DFT results

## MgCd4ZnS6 (space group Pm)
MACE-MPA-0 (machine-learned potential) results
bulk modulus B: 54 GPa

## IrPtNi2Si4 (space group Pm), neutral Ni interstitial, 32-atom cell, from the pure elements
PET-OMat-S (machine-learned potential) results
formation enthalpy: 0.38 eV

## C₃TaW₂(112̄0) surface (space group P6̄m2), 4.4 Å slab
PET-OMat-S (machine-learned potential) results
surface energy σ: 3.31 J/m^2

## ordered Ba₀.₅Sr₀.₅Zr₀.₅Ti₀.₅O₃ (space group F4̄3m)
SevenNet-0 (machine-learned potential) results
remark: doubtful: the cell and its end members may not have kept one structure
mixing enthalpy with respect to Fm3̄m BaSrTi₂O₆ and Fm3̄m BaSrZr₂O₆: -1.693 meV/atom

## AlAs₂Ga₂Sb(112̄0) surface (space group P3m1), 10.4 Å slab
rSCAN results
ionization energy: 5.15 eV

## BW₂ (space group I4/mcm), neutral missing W atom, supercell of 24 atoms, under boron-rich conditions
GGA-PBE results
remark: doubtful: it includes the strain energy of another functional's geometry
formation enthalpy: 2.18 eV

## CaF₂(111) surface (space group Fm3̄m), 12.5 Å slab
GGA-PBEsol results
CBM depth below vacuum: 1.29 eV

## C₂SiTi (space group P3m1), neutral C-on-Si antisite defect (site 2 of 2), 32 atoms per supercell, pure elements as reference
GGA-PBE results
formation enthalpy: 4.63 eV

## Ge₅Si(112̄0) surface (space group P3m1), slab thickness 6.0 Å, H-passivated
HSE results
calculated Eg (direct): 2.175 eV

## InGaSe2 (space group P-3m1)
PBE+D3(BJ) results
lowest zone-center optical phonon frequency (negative if imaginary): 18.15 cm⁻¹

## B2 RhAl (space group Pm-3m), (110) surface, 10.6 Å film
GGA-PBEsol results
workfunction: 4.96 eV

## S₂Se₄Sn₃ (space group P3̄m1), I substituting for Se (site 1 of 2), on 1 of 16 sublattice sites
r2SCAN+D3(BJ) results
substitutional energy: 0.11 eV

## Ta2O5 (space group Pmmn), (010) surface, 6.5 Å film
HSE06@PBE results
calculated Eg (direct): 4.829 eV
measured: bulk Ta2O5 (Amm2): band gap = 4.0 eV (powder, diffuse reflectance)

## MoSSe (space group Cm)
rev-vdW-DF2 results
calculated energy gap: 0.80 eV
measured: MoSSe (Janus 1H monolayer, P3m1): optical gap = 1.75 eV (monolayer, 77 K, photoluminescence)

## ordered K₁.₅Na₀.₅Te (space group P4̄m2)
GGA-PBE results
calculated energy gap: 2.05 eV

## ordered InTe₀.₁₂₅Se₀.₁₂₅S₀.₇₅ (space group Cm)
r2SCAN+D3(BJ)-ATM results
conduction-band effective mass: 0.45 m0

## Pt2Mo-type VNi2 (space group Immm)
LDA results
E_f: -0.28 eV per atom

## Al3PAs2 (space group I-4m2), (100) surface, 4.0 Å film
GGA-PBE results
calculated energy gap: 1.98 eV

## PtS₈SnZr₂ (space group C2/m), isolated sheet, number of layers: 2
PBE+D3(BJ) results
cleavage energy: 0.34 J/m^2

## 15R-ZnS (space group R3m), B substituting for Zn (site 3 of 5), 20% B
GGA-PBEsol results
remark: doubtful
net spin magnetic moment per cell: 0.313 μB
maximum spin magnetic moment on a single atom: 0.114 μB

## ZnSn2O5 (space group Cmcm), (001) surface, 5.1 Å film
revTPSS results
calculated energy gap: 0.26 eV

## PbSSeSn(112̄0) surface (space group P3m1), 8.1 Å slab
LDA results
remark: doubtful: the cells may differ in a second way, such as a distortion that only some of them made, so their differences needn't come from the stated change
ionization energy: 4.68 eV

## Nb₂O₅ (space group Pbam), N substituting for O (site 3 of 3), on 1 of 20 sublattice sites
SevenNet-l3i5 (machine-learned potential) results
substitutional energy: 4.29 eV

## InGaAlAs3, (11-20) film, about 8 Å thick (on the ordered crystal's own axes), with N for the outermost As
PBE+D3 results
calculated energy gap: 0.96 eV